DFT results

Compound, Space group, Theory, Volume [Å³ per atom], lab value
SbSI, "C2/m, monoclinic", r²SCAN+D4, 31, SbSI (Pnma): volume 29.73 Å³/atom (diffraction)